{"formula": "KGeO6I", "sg": "P312", "xc": "PBEsol0", "bulk modulus B_0 [GPa]": 67}
{"formula": "AlAs", "xc": "PBEsol", "average volume per atom [Å³/atom]": 22.8, "measured": "volume 22.67 Å³/atom (diffraction)"}
{"formula": "CaRhSi", "sg": "P4/nmm", "xc": "HSE06", "computed band gap E_g [eV]": 0.00}
{"formula": "Au₄BP", "sg": "P4/mmm", "xc": "r2SCAN", "c-axis resistivity–mean free path product [10⁻¹⁶ Ω m²]": 8.841}